First-principles data

| Formula | Space group | Case | Theory | Remark | Result | experimental value |
|---|---|---|---|---|---|---|
| tetragonal AlCa2NaS4 | No. 121 | - | DFT-PBEsol | - | computed lowest direct band-gap energy E_dir 3.229 eV | - |
| monoclinic BiSBr (bismuth sulfide bromide) | No. 11 | biaxial ε∥ = +0.8%, (100) plane | MACE-MPA-0+D3(BJ) (machine-learned potential) | - | total energy per atom referenced to zero strain 0.572 meV atom⁻¹; average in-plane stress (tensile positive) 0.372 GPa | - |
| hexagonal AlPd2Hf | No. 194 | - | TASK | - | electronic density of states near the Fermi level (within about 0.4 eV) 0.425 states/eV per atom | - |
| BaSnSSe | Pmm2 | - | DFT-r2SCAN | - | atomic volume 32.0 Å³ per atom | - |
| tetragonal SnPd5Ge | No. 123 | - | DFT-PBEsol | - | atomic volume 15.8 Å³ per atom | - |
| cubic AlAu | No. 221 | - | MS2 | - | electronic density of states near the Fermi level (within about 0.2 eV) 0.351 states/eV per atom; Fermi velocity averaged over the Fermi surface 10.46 10⁵ m/s | - |
| monoclinic Ru2Mo2V3TiN4 | No. 5 | - | DFT-r2SCAN | - | volumetric mass density 8.030 g/cm3; average distance from each atom to its closest neighbor 2.007 Å; a-axis length 5.832 Å; length of lattice vector b 7.905 Å; c-axis lattice parameter 5.838 Å; interaxial angle β in the conventional cell 90.27 deg | - |
| tetragonal ordered Mg0.5Zn0.5Ag | No. 123 | - | DFT-PBEsol | - | out-of-plane (c-axis) ρλ product 8.466 10⁻¹⁶ Ω m² | - |
| alpha-GeTe | R3m | -2.4% biaxial strain in the (10-10) plane | DFT-PBEsol | - | atomic volume 25.8 Å³ per atom | unstrained GeTe (Fm-3m): volume 26.81 Å³/atom (diffraction) |
| orthorhombic Al2Ni | No. 65 | - | DFT-PBEsol | - | ΔEf -0.34 eV/atom | - |
| trigonal GeSi2 | No. 164 | at 1.5 GPa | GFN1-xTB (tight binding) | - | atomic volume 22.4 Å³ per atom | - |
| monoclinic In2ScYN4 | No. 10 | biaxial ε∥ = +1.2%, (001) plane | DFT-PBEsol | - | atomic volume 12.8 Å³ per atom | - |
| tetragonal In4TaHf | No. 123 | - | MACE-MPA-0 (machine-learned potential) | - | atomic volume 22.5 Å³ per atom | - |
| trigonal Mg2CaS3 | No. 164 | - | DFT-r2SCAN | - | mh* (harmonic average over directions) 0.553 m_0 | - |
| triclinic ZnCuPd2 | No. 2 | - | SG4 | - | atomic volume 13.6 Å³ per atom | - |
| rhombohedral Ga2Zn3Se6 | No. 146 | +1% [0001] uniaxial strain | GLLB-SC | - | computed lowest direct band-gap energy E_dir 2.303 eV | - |
| SnRhNb half-Heusler | - | - | revM06 | - | computed band gap 2.82 eV | - |
| BaCu2Sn2 | C2/m | - | DFT-r2SCAN | without LO-TO splitting | highest optical phonon frequency at Γ 204 cm⁻¹ | - |
| KSrI3 | Cmcm | at 2 GPa | DFT-PBEsol | - | softest optical mode frequency at q = 0 (negative if unstable) 20.55 cm⁻¹; ε∞ (isotropic average) 3.804; directionally averaged long-wavelength refractive index 1.950 | - |
| tetragonal MoSe2 (molybdenum diselenide) | No. 136 | - | TM | - | electronic density of states near the Fermi level (within about 0.2 eV) 0.621 states/eV per atom | - |
| Ta4CuAg3Al4 | P2/m | - | HSEsol | - | electronic density of states near the Fermi level (within about 0.4 eV) 0.387 states/eV per atom; excess enthalpy over a mechanical mixture of Imma TaCuAl and Imma TaAgAl 3.560 meV atom⁻¹ | - |
| trigonal Sn2Ni2ScLa | No. 164 | strained +0.75% in shear between [11-20] and [0001] | DFT-HSE06 | - | softest optical mode frequency at q = 0 (negative if unstable) 91.61 cm⁻¹ | - |
| tetragonal CuSc2Mg | No. 123 | - | SCAN+rVV10 | - | atomic volume 20.1 Å³ per atom | - |
| rutile VO2 | P42/mnm | - | DFT (LDA) | - | net spin moment 0.30 μ_B/atom | - |